{"compound": "Ru2Co2Cu3Al7", "space_group": "P4mm, #99", "method": "PBE", "cell length a [Å]": 2.968, "length of lattice vector c [Å]": 20.61, "density [g/cc]": 6.401, "average nearest-neighbor distance [Å]": 2.540, "minimum first-shell distance around Al [Å]": 2.463, "first-shell Al bond distance (max.) [Å]": 3.064}
{"compound": "trigonal BaSi2", "system": "(0001)-plane biaxial strain: -4.5%", "method": "PBE", "cell length a [Å]": 3.887, "length of lattice vector c [Å]": 5.530, "density [g/cc]": 4.441, "average nearest-neighbor distance [Å]": 2.670, "minimum first-shell distance around Si [Å]": 2.366, "first-shell Si bond distance (max.) [Å]": 2.366, "expt.": "BaSi2 (high-pressure form, EuGe2 type, P-3m1): density = 4.26 g/cm³; unstrained BaSi2 (P-3m1): a = 4.065, c = 5.347 Å (polycrystal, powder XRD)"}
{"compound": "Co2Ni2Cu4Al7", "space_group": "P3m1", "system": "-1.2% biaxial strain in the (0001) plane", "method": "PBE", "cell length a [Å]": 4.002, "length of lattice vector c [Å]": 15.09, "density [g/cc]": 5.381, "average nearest-neighbor distance [Å]": 2.438, "minimum first-shell distance around Al [Å]": 2.401, "first-shell Al bond distance (max.) [Å]": 2.957}
{"compound": "BaMnSb2", "space_group": "I4/mmm", "system": "+1.5% uniaxial strain along [110]", "method": "PBEsol", "cell length a [Å]": 4.413, "length of lattice vector c [Å]": 23.96, "density [g/cc]": 6.204, "average nearest-neighbor distance [Å]": 2.999, "minimum first-shell distance around Ba [Å]": 3.524, "first-shell Ba bond distance (max.) [Å]": 3.906, "expt.": "unstrained BaMnSb2 (I4/mmm): a = 4.53, c = 24.34 Å (diffraction)"}
{"compound": "GdRe4P12", "space_group": "Im-3, #204", "method": "PBE+U", "cell length a [Å]": 8.223}
{"compound": "beta-Sb2Te3", "space_group": "C2/m, #12", "system": "P = 0.5 GPa", "method": "PBE+D3(BJ)", "cell length a [Å]": 15.06, "length of lattice vector b [Å]": 4.221, "length of lattice vector c [Å]": 9.521, "density [g/cc]": 6.895, "average nearest-neighbor distance [Å]": 2.886, "minimum first-shell distance around Sb [Å]": 2.874, "expt.": "Sb2Te3 (rhombohedral, R-3m) at ambient pressure: density = 6.52 g/cm³ (298 K)"}
{"compound": "OsGe", "space_group": "P2_13, #198", "system": "(111)-plane biaxial strain: +0.8%", "method": "PBEsol", "cell length a [Å]": 4.901, "density [g/cc]": 14.83, "average nearest-neighbor distance [Å]": 2.441, "minimum first-shell distance around Os [Å]": 2.429, "first-shell Os bond distance (max.) [Å]": 2.490, "relative change in the (111) interplanar spacing [%]": -0.470}
{"compound": "Pb2SbCl", "space_group": "P4/mmm, #123", "method": "PBE", "cell length a [Å]": 4.559, "length of lattice vector c [Å]": 6.255, "density [g/cc]": 7.300, "average nearest-neighbor distance [Å]": 3.128}
{"compound": "Hf3AuZn2", "space_group": "P-3m1, #164", "system": "+3% strain applied along the [0001] axis", "method": "PBEsol", "cell length a [Å]": 4.614, "length of lattice vector c [Å]": 5.895, "density [g/cc]": 13.19, "average nearest-neighbor distance [Å]": 2.836, "minimum first-shell distance around Au [Å]": 2.852, "first-shell Au bond distance (max.) [Å]": 2.948}
{"compound": "HfSn2S6", "space_group": "C2/m, #12", "system": "P = 3 GPa", "method": "PBE+D3(BJ)", "cell length a [Å]": 12.62, "length of lattice vector b [Å]": 3.600, "length of lattice vector c [Å]": 8.429, "density [g/cc]": 5.395, "average nearest-neighbor distance [Å]": 2.541, "minimum first-shell distance around S [Å]": 2.527}
{"compound": "SnGeSiN4", "space_group": "P2_1/m, #11", "system": "(001)-plane biaxial strain: -2%", "method": "LDA", "cell length a [Å]": 7.927, "length of lattice vector b [Å]": 3.039, "length of lattice vector c [Å]": 8.275, "density [g/cc]": 5.228, "average nearest-neighbor distance [Å]": 1.789, "minimum first-shell distance around Sn [Å]": 1.971}
{"compound": "ordered InSe0.75S0.25", "space_group": "Pm, #6", "method": "PBE+D3(BJ)", "cell length a [Å]": 6.916, "length of lattice vector b [Å]": 3.996, "length of lattice vector c [Å]": 8.544, "density [g/cc]": 5.317, "average nearest-neighbor distance [Å]": 2.613, "∠(a, c) of the conventional cell [degrees]": 105.6}
{"compound": "Fe3PtNi8", "space_group": "Pmmm, #47", "system": "(100)-plane biaxial strain: +3%", "method": "PBEsol", "cell length a [Å]": 3.412, "length of lattice vector b [Å]": 3.648, "length of lattice vector c [Å]": 10.90, "density [g/cc]": 10.18, "average nearest-neighbor distance [Å]": 2.464, "minimum first-shell distance around Ni [Å]": 2.454}
{"compound": "Pt2Ni2SiGe3", "space_group": "Pm, #6", "system": "(010)-plane biaxial strain: -1.5%", "method": "r2SCAN", "cell length a [Å]": 5.396, "length of lattice vector b [Å]": 3.641, "length of lattice vector c [Å]": 5.893, "density [g/cc]": 10.81, "average nearest-neighbor distance [Å]": 2.388, "minimum first-shell distance around Si [Å]": 2.315}
{"compound": "FeCoSeTe", "space_group": "Pmm2, #25", "system": "(001)-plane biaxial strain: -1.5%", "method": "rev-vdW-DF2", "cell length a [Å]": 3.659, "length of lattice vector b [Å]": 3.667, "length of lattice vector c [Å]": 5.729, "density [g/cc]": 6.942, "average nearest-neighbor distance [Å]": 2.331, "minimum first-shell distance around Te [Å]": 2.462}
{"compound": "CsYTi2O6", "space_group": "P4/mmm, #123", "method": "PBE", "cell length a [Å]": 3.997, "length of lattice vector c [Å]": 7.812, "density [g/cc]": 5.503, "average nearest-neighbor distance [Å]": 2.119}
{"compound": "KNi2In9", "space_group": "P6/mmm", "system": "-2% biaxial strain in the (11-20) plane", "method": "PBEsol", "cell length a [Å]": 8.607, "length of lattice vector c [Å]": 4.219, "density [g/cc]": 7.166, "average nearest-neighbor distance [Å]": 2.768, "minimum first-shell distance around K [Å]": 3.691, "first-shell K bond distance (max.) [Å]": 4.426, "expt.": "unstrained KNi2In9 (P6/mmm): a = 8.791, c = 4.238 Å (293 K, diffraction)"}
{"compound": "Ba3SrZr2O8", "space_group": "Amm2, #38", "method": "r2SCAN", "cell length a [Å]": 5.911, "length of lattice vector b [Å]": 5.910, "length of lattice vector c [Å]": 13.30, "density [g/cc]": 5.790, "average nearest-neighbor distance [Å]": 2.235, "minimum first-shell distance around Ba [Å]": 2.552}
{"compound": "α-CsPbCl3", "method": "PBE", "cell length a [Å]": 5.731, "density [g/cc]": 3.939, "average nearest-neighbor distance [Å]": 3.103, "expt.": "a = 5.605 Å (diffraction), density = 4.168 g/cm³ (cubic perovskite, 323 K, X-ray density)"}
{"compound": "Ni3Sn2Sb2", "space_group": "Cm", "system": "-1.5% biaxial strain in the (001) plane", "method": "PBEsol", "cell length a [Å]": 11.94, "length of lattice vector b [Å]": 3.970, "length of lattice vector c [Å]": 5.318, "density [g/cc]": 8.906, "average nearest-neighbor distance [Å]": 2.546, "minimum first-shell distance around Ni [Å]": 2.478}
{"compound": "SnGeBi2Te5", "space_group": "R3m, #160", "method": "rev-vdW-DF2", "cell length a [Å]": 4.350, "length of lattice vector c [Å]": 54.65, "density [g/cc]": 6.940, "average nearest-neighbor distance [Å]": 3.030}
{"compound": "FeVN2Cl2", "space_group": "P-6m2", "system": "+1% uniaxial strain along [1-100]", "method": "rev-vdW-DF2", "cell length a [Å]": 3.193, "length of lattice vector c [Å]": 10.52, "density [g/cc]": 3.705, "average nearest-neighbor distance [Å]": 2.044, "minimum first-shell distance around Fe [Å]": 2.415, "first-shell Fe bond distance (max.) [Å]": 2.422}
{"compound": "HfSn2SiO8", "space_group": "Pmmm, #47", "method": "r2SCAN", "cell length a [Å]": 3.084, "length of lattice vector b [Å]": 6.564, "length of lattice vector c [Å]": 6.643, "density [g/cc]": 7.062, "average nearest-neighbor distance [Å]": 1.953, "minimum first-shell distance around Hf [Å]": 2.004}
{"compound": "monoclinic ZrO2", "space_group": "P21/c", "method": "PBEsol", "cell length a [Å]": 5.128, "length of lattice vector b [Å]": 5.212, "length of lattice vector c [Å]": 5.296, "density [g/cc]": 5.864, "average nearest-neighbor distance [Å]": 2.083, "∠(a, c) of the conventional cell [degrees]": 99.61, "expt.": "a = 5.145, b = 5.208 Å (monoclinic (baddeleyite), on the paper's own axes), density = 5.89 g/cm³ (monoclinic, 298 K)"}